First-principles data

rock-salt MgS (Fm-3m), -1% biaxial strain in the (001) plane by DFT-PBE -> conduction-band effective mass 0.35 m₀
yttrium cobalt silicide (YCo2Si2) (I4/mmm, tetragonal) by LAK -> density of electronic states g(E) within roughly 0.2 eV on either side of the Fermi level 0.362 states/eV per atom
GaBP2 (P3m1, trigonal), (0001) in-plane biaxial strain of -2% by SevenNet-l3i5 (machine-learned potential) -> energy difference ΔE with respect to the unstrained lattice 6.816 meV atom⁻¹, average in-plane stress (tensile positive) -3.468 GPa
strontium copper germanide (SrCu2Ge2) (I4/mmm, tetragonal) by DFT-PBEsol -> average volume per atom 18.0 Å3/atom
KO3Br (R3m, rhombohedral), under biaxial strain of +3.6% in the (0001) plane, other dimensions fixed by DFT-r2SCAN (remark: doubtful) -> reciprocal of the direction-averaged inverse hole effective mass 2.843 m₀
fcc Zr by DFT-r2SCAN -> density of electronic states g(E) within roughly 0.2 eV on either side of the Fermi level 1.409 states/eV per atom, average electron speed at the Fermi level 5.004 10⁵ m/s, polarization-averaged intraband plasma energy 6.522 eV, direction-averaged resistivity scaling figure of merit (ρ_0λ) 6.188 10⁻¹⁶ Ω m²
γ-MoC (P-6m2, hexagonal) by DFT-PBEsol -> average volume per atom 10.2 Å3/atom
antifluorite Rb2Te by PET-OMAD-S (machine-learned potential) -> θ_D from elastic constants 120.7 K
wulfenite (PbMoO4), at the lattice parameters of BaMoO4 by HSE06@PBE -> calculated smallest direct gap 4.496 eV
LiAsH6 (R-3) by DFT-PBEsol -> ΔH_f 0.25 eV atom⁻¹
B2 YZn (Pm-3m, cubic) by DFT-PBEsol (remark: doubtful) -> room-temperature resistivity 64.9 μΩ cm [experiment: resistivity = 30 μΩ cm (β' (ordered beta-brass type), single crystal, 298 K, approximate value)]
magnesium mercury telluride (MgHg2Te3) (I-4m2, tetragonal) by PET-OMAD-S (machine-learned potential) (remark: without LO-TO splitting) -> top zone-centre optical mode 249 1/cm
Pt-Pb compound PtPb (P63/mmc, hexagonal) by DFT-PBEsol -> bulk modulus B_0 112 GPa
gold antimonide (AuSb2) (Pa-3, cubic), under 4 GPa by DFT-PBEsol -> average volume per atom 23.7 Å3/atom [experiment: AuSb2 (Pa-3) at ambient pressure: volume = 24.60 Å³/atom (diffraction)]
tantalum titanium carbide (Ta3TiC4) (Pm-3m, cubic) by DFT-PBEsol -> unit cell dimension a 4.409 Å, D_calc 12.38 g/cm^3, mean nearest-neighbour (NN) spacing 2.204 Å
sodium tantalum nitride (NaTaN2) (R-3m, rhombohedral) by DFT-PBEsol -> conduction-band effective mass 0.59 m₀
ordered Ga0.25Sc0.25Al0.5N (R-3m, rhombohedral) by PET-OMAD-S (machine-learned potential) (remark: without LO-TO splitting) -> top zone-centre optical mode 749 1/cm
TaB2 (P6/mmm), on the lattice of HfB2 by DFT-PBE -> density of electronic states g(E) within roughly 0.2 eV on either side of the Fermi level 0.398 states/eV per atom, average electron speed at the Fermi level 7.607 10⁵ m/s
BaCa2Sb2 (P-3m1) by DFT-PBEsol -> D_calc 4.069 g/cm^3, mean nearest-neighbour (NN) spacing 3.212 Å, unit cell dimension a 5.145 Å, unit-cell parameter c 8.207 Å, ⟨d_NN⟩ (Ca site, 4-fold coordination) 3.138 Å
wurtzite ZnS (P63mc, hexagonal), -3% [0001] uniaxial strain by DFT-PBEsol -> frequency of the lowest Γ-point optical mode (negative values denote imaginary frequencies) 63.93 1/cm, average lattice thermal conductivity at 300 K 39.95 W/(m K), lattice thermal conductivity κ_⊥ (normal to c) at 300 K 40.80 W/(m K), lattice contribution to the c-axis thermal conductivity at 300 K 38.23 W/(m K), direction-averaged lattice contribution to the thermal conductivity at 300 K with every element isotopically pure 45.81 W/(m K) [experiment: unstrained ZnS (F-43m): thermal conductivity = 27 W/(m K) (m-ZnS grade); unstrained ZnS (wurtzite, P63mc): thermal conductivity = 27 W/(m K) (in the basal plane); unstrained ZnS (zincblende, F-43m): thermal conductivity = 26.4 W/(m K) (273 K, natural mineral)]
rock-salt MgSe (Fm-3m, cubic) by HSE06@PBE -> calculated smallest direct gap 3.609 eV [experiment: MgSe (zinc blende, F-43m): band gap = 4.05 eV (300 K)]
vanadium zirconium nitride (VZr2N3) (I4/mmm, tetragonal) by DFT-PBEsol (remark: not the ground state) -> frequency of the lowest Γ-point optical mode (negative values denote imaginary frequencies) 153.8 1/cm
SnAs (I4mm) by DFT-r2SCAN -> calculated VBM–CBM gap 0.00 eV
ordered ZnS0.5Se0.5 (P3m1, trigonal), (0001) in-plane biaxial strain of -1.5% by HSE06@PBE -> calculated VBM–CBM gap 2.64 eV
AsGaN2 (P-4m2) by DFT-PBEsol -> density of electronic states g(E) within roughly 0.2 eV on either side of the Fermi level 0.229 states/eV per atom
cuprite Cu2O, (001) in-plane biaxial strain of -1.5% by DFT-PBEsol -> frequency of the lowest Γ-point optical mode (negative values denote imaginary frequencies) 65.29 1/cm
GaBPSb (P3m1, trigonal) by DFT-PBEsol -> frequency of the lowest Γ-point optical mode (negative values denote imaginary frequencies) 73.43 1/cm
CaC2-I (I4/mmm, tetragonal), under 5 GPa by DFT-r2SCAN -> average volume per atom 14.9 Å3/atom [experiment: CaC2 (P-1) at ambient pressure: volume = 16.32 Å³/atom (diffraction)]
lanthanum ruthenium silicide (LaRu2Si2) (I4/mmm, tetragonal) by DFT-PBEsol -> average volume per atom 17.4 Å3/atom
Ba (Fm-3m, cubic) by DFT-PBEsol -> electron-phonon mass enhancement parameter λ 0.395, mean free path of electrons at 300 K 4.781 nm
AlB2-type ScB2 by PET-OMAD-S (machine-learned potential) (remark: without LO-TO splitting) -> top zone-centre optical mode 767 1/cm
epsilon-TiH2 (I4/mmm) by DFT (LDA) -> average volume per atom 6.8 Å3/atom [experiment: volume = 7.25 Å³/atom (diffraction)]